Simulation summary

## Ta2RuNiSi2 [R3m], neutral Ta vacancy (next to 1 Ni and 3 Ru), 24-atom cell
r2SCAN+rVV10 results
calculated width of the largest electronic gap close to EF: 0.408 eV
calculated energy gap between occupied and unoccupied states: 0.000 eV

## indium tin telluride InSnTe, freestanding sheet
DFT (PBEsol) results
calculated width of the largest electronic gap close to EF: 0.237 eV
calculated energy gap between occupied and unoccupied states: 0.237 eV

## beta-gallium(II) sulfide, tellurium-on-sulfur substitution, 1 out of 16
HSE06+D3(BJ) results
calculated width of the largest electronic gap close to EF: 2.296 eV
calculated energy gap between occupied and unoccupied states: 2.296 eV
experiment: undoped GaS (beta polytype, hexagonal, P63/mmc): band gap = 2.53 eV (300 K, photomodulated reflectance)

## layered hexagonal MgMoN2
DD-r2SCANH results
calculated width of the largest electronic gap close to EF: 1.242 eV
calculated energy gap between occupied and unoccupied states: 1.242 eV

## pyrochlore indium germanate, ruthenium-on-germanium substitution, 1 out of 8
BEEF-vdW results
calculated width of the largest electronic gap close to EF: 0.298 eV
calculated energy gap between occupied and unoccupied states: 0.298 eV
experiment: undoped In2Ge2O7 (C2/m): band gap = 4.43 eV

## RbK2LaI6 [R3], neutral La-on-K antisite (site 1 of 2), 30-atom cell
DFT (PBEsol) results
remark: doubtful: two programs disagree under PBEsol
calculated width of the largest electronic gap close to EF: 3.203 eV

## GaAl3P3As [Cm], B substituting for Ga, 1 in 4
DFT-LDA results
calculated width of the largest electronic gap close to EF: 1.349 eV
calculated energy gap between occupied and unoccupied states: 1.349 eV

## Zn4S3Te [#38], selenium-on-tellurium substitution, 1 out of 4
DD-PBE0 results
calculated width of the largest electronic gap close to EF: 2.059 eV
calculated energy gap between occupied and unoccupied states: 2.059 eV

## geikielite (magnesium titanate) [#148], zinc-on-titanium substitution, 1 out of 8
HSE12s results
calculated width of the largest electronic gap close to EF: 3.569 eV
calculated energy gap between occupied and unoccupied states: 1.670 eV
net spin magnetisation per cell: 2 μB
highest spin magnetic moment among all atomic sites: 0.449 μB
experiment: undoped MgTiO3 (geikielite, R-3): band gap = 3.7 eV

## Zn5S3Te2 [#160], bismuth-on-sulfur substitution (site 3 of 3), 1 out of 12
HSE06 hybrid DFT results
remark: doubtful
calculated width of the largest electronic gap close to EF: 1.171 eV
net spin magnetisation per cell: 0.000 μB
highest spin magnetic moment among all atomic sites: 0.000 μB

## β-silver aluminate
RS-DDH+SOC results
calculated width of the largest electronic gap close to EF: 3.153 eV
calculated energy gap between occupied and unoccupied states: 3.153 eV
experiment: band gap = 2.95 eV (powder)

## InAl5PAs5 [#156], tin-on-indium substitution, 1 out of 4
r2SCANh results
remark: doubtful
calculated width of the largest electronic gap close to EF: 0.952 eV
net spin magnetisation per cell: 0.500 μB
highest spin magnetic moment among all atomic sites: 0.084 μB

## UO2F2 (uranyl fluoride) [#166]
r2SCAN0 results
calculated width of the largest electronic gap close to EF: 5.921 eV
calculated energy gap between occupied and unoccupied states: 5.921 eV

## PtS (platinum(II) sulfide) [#84]
CAM-B3LYP results
calculated width of the largest electronic gap close to EF: 4.036 eV
calculated energy gap between occupied and unoccupied states: 4.036 eV
experiment: PtS (P42/mmc): optical gap = 0.8 eV (300 K, direct)

## magnesium cadmium zinc sulfide Mg2CdZn3S6 [#8], chlorine-on-sulfur substitution (next to 2 Cd and 2 Zn), 1 out of 12
HSE06 hybrid DFT results
remark: doubtful: a missing or small moment may come from starting with too little spin, or none
calculated width of the largest electronic gap close to EF: 2.787 eV

## NbSeO5 [#1], scandium-on-niobium substitution (6-fold site), 1 out of 4
DFT (PBEsol) results
calculated width of the largest electronic gap close to EF: 2.350 eV
calculated energy gap between occupied and unoccupied states: 2.350 eV

## Cd5Zn3S7Se [P3m1]
M08-HX results
calculated width of the largest electronic gap close to EF: 4.015 eV
calculated energy gap between occupied and unoccupied states: 4.015 eV

## trigonal GST-147, boron-on-antimony substitution (site 2 of 2), 1 out of 12
HSE06 hybrid DFT results
calculated width of the largest electronic gap close to EF: 0.457 eV
calculated energy gap between occupied and unoccupied states: 0.457 eV
experiment: GeSb4Te7 (amorphous): optical gap = 0.5 eV (film, optical transmission)

## Bi2O2Se (bismuth oxyselenide) [#139]
SCAN0 results
calculated width of the largest electronic gap close to EF: 1.896 eV
calculated energy gap between occupied and unoccupied states: 1.896 eV

## Ga4SeS3 [#12]
HSE06+D3(BJ) results
calculated width of the largest electronic gap close to EF: 2.317 eV
calculated energy gap between occupied and unoccupied states: 2.317 eV

## Tl2Se3 (thallium(III) selenide) [#2]
HSE06 hybrid DFT results
calculated width of the largest electronic gap close to EF: 1.060 eV
calculated energy gap between occupied and unoccupied states: 1.060 eV

## In3GaAs4 [Pmm2]
HSEsol+SOC results
calculated width of the largest electronic gap close to EF: 0.437 eV
calculated energy gap between occupied and unoccupied states: 0.437 eV
experiment: In0.75Ga0.25As (alloy, F-43m): band gap = 0.57 eV (12 K, band-to-band photoluminescence peak)

## barium zirconium titanium oxide Ba3ZrTi2O9 [#38], neutral barium vacancy (site 2 of 2), 30-site supercell
HSE06 hybrid DFT results
calculated width of the largest electronic gap close to EF: 2.890 eV
calculated energy gap between occupied and unoccupied states: 0.000 eV
net spin magnetisation per cell: 2 μB
highest spin magnetic moment among all atomic sites: 0.593 μB

## SrAg2GeS3Se [#1], tellurium-on-sulfur substitution (site 3 of 3), 1 out of 12
DSH+SOC results
calculated width of the largest electronic gap close to EF: 1.710 eV
calculated energy gap between occupied and unoccupied states: 1.710 eV

## HgGeF6 [R-3], neutral Ge-on-Hg antisite, 32-atom cell
r2SCAN meta-GGA results
calculated width of the largest electronic gap close to EF: 2.794 eV
calculated energy gap between occupied and unoccupied states: 2.794 eV

## Tl2SeBr6 [#87], neutral selenium antisite on the bromine site (site 1 of 2), 36-site supercell
r2SCAN meta-GGA results
calculated width of the largest electronic gap close to EF: 1.569 eV
calculated energy gap between occupied and unoccupied states: 0.000 eV

## cesium rubidium silver arsenide CsRb2Ag3As2 [#166], neutral rubidium vacancy, 32-site supercell
HSE06 hybrid DFT results
calculated width of the largest electronic gap close to EF: 1.810 eV
calculated energy gap between occupied and unoccupied states: 0.000 eV

## cesium silver niobium selenide Cs2AgNbSe4 [#15], antimony-on-selenium substitution, 1 out of 16
DD-r2SCANH results
calculated width of the largest electronic gap close to EF: 1.889 eV
calculated energy gap between occupied and unoccupied states: 1.889 eV
net spin magnetisation per cell: 1 μB
highest spin magnetic moment among all atomic sites: 0.486 μB

## Cd5ZnSe5Te [#143]
DD-r2SCANH results
calculated width of the largest electronic gap close to EF: 1.933 eV
calculated energy gap between occupied and unoccupied states: 1.933 eV

## hexagonal perovskite Ba5Ta4O15
DD-r2SCANH results
calculated width of the largest electronic gap close to EF: 5.409 eV
calculated energy gap between occupied and unoccupied states: 5.409 eV
experiment: band gap = 3.98 eV (powder, UV-vis diffuse reflectance)

## cadmium mercury telluride Cd4Hg3Te7 [#160], manganese-on-cadmium substitution (site 3 of 4), 1 out of 12
HISS results
calculated width of the largest electronic gap close to EF: 0.911 eV
calculated energy gap between occupied and unoccupied states: 0.911 eV
net spin magnetisation per cell: 5 μB
highest spin magnetic moment among all atomic sites: 4.689 μB

## CdHg5STe5 [#8]
HISS results
remark: doubtful
calculated width of the largest electronic gap close to EF: 0.290 eV
calculated energy gap between occupied and unoccupied states: 0.290 eV